PBE+D3 gives disodium oxide (space group Fm3̄m) a calculated lowest direct band-gap energy E_dir of 2.033 eV.
SevenNet-0 (machine-learned potential) predicts that LiISe₃ (space group P6₃) has a cell volume per atom of 46 Å³/atom.
GLLB-SC gives boron nitride (space group F4̄3m) (+1% biaxial strain in the (001) plane) a hole effective mass (harmonic mean over directions) of 0.413 m_e.
rev-vdW-DF2 gives tungsten a DOS within ~0.4 eV of EF of 0.502 states/eV per atom.
r²SCAN predicts that L12 Ni₃Ge (remark: doubtful) has a bulk resistivity at room temperature of 38 μΩ-cm.
WC gives antifluorite sodium telluride a cell volume per atom of 32 Å³/atom. Experiment gives it a volume of 32.60 Å³/atom (diffraction).
PET-OMAD-S (machine-learned potential) gives Al₃NAs₂ (space group I4̄m2) a bulk modulus of 91 GPa.
LDA gives chalcopyrite silver gallium diselenide (space group I4̄2d) a calculated band gap of 0.2 eV. Experiment gives it a band gap of 1.8 eV (powder, optical band gap).
PET-MAD-S 1.6 (machine-learned potential) predicts that HfC₂ (space group P6/mmm) (remark: doubtful: it relaxed to a cell whose proportions differ from the given one's by over 8%) has a ΔEf of 0.7 eV atom⁻¹.
GGA-PBE predicts that MoSrSe₄ (space group I4₁/a) has a hole effective mass (harmonic mean over directions) of 1.065 m_e.
PET-OMAD-S (machine-learned potential) predicts that silver bismuth disulfide (space group R3̄m) has a cell volume per atom of 21 Å³/atom. As measured, AgBiS2 (P-3m1) has a volume of 22.79 Å³/atom (diffraction).
r²SCAN gives AlCuNi (space group I4mm) a basal-plane ρλ of 7.185 10⁻¹⁶ Ω m² and an out-of-plane (c-axis) ρλ product of 7.899 10⁻¹⁶ Ω m².